Calculated properties

Within PBEsol, MnP-type tungsten monophosphide in Pnma, No. 62 ((001)-plane biaxial strain: +3%) (remark: without LO-TO splitting) is found to have a top optical phonon of 414 cm-1.
Within r²SCAN, Mo3B4 in Immm (remark: without LO-TO splitting) is found to have a top optical phonon of 773 cm-1.
Cu2Al in C2/m, No. 12 was studied in PBEsol (remark: without LO-TO splitting), where its top optical phonon equals 334 cm-1.
Within EAM (force field), Zr3Cu2 in I4/mmm, No. 139 (remark: without LO-TO splitting) is found to have a top optical phonon of 238 cm-1.
IrRhCdAl in F-43m, No. 216 was studied in LDA+SOC (remark: without LO-TO splitting), where its top optical phonon equals 264 cm-1.
Within r²SCAN, KRb2Cu3P2 in R-3m (remark: without LO-TO splitting) is found to have a top optical phonon of 364 cm-1.
Y5C in R-3m was studied in r²SCAN+D3(BJ) (remark: without LO-TO splitting), where its top optical phonon equals 418 cm-1.
MgLa2TiO6 in C2/m, No. 12 (+2.4% uniaxial strain parallel to [001]) was studied in r²SCAN+D3(BJ) (remark: without LO-TO splitting), where its top optical phonon equals 724 cm-1. Experiment gives unstrained MgLa2TiO6 (P21/c) a highest zone-centre phonon of 722.2 cm⁻¹ (powder, Raman).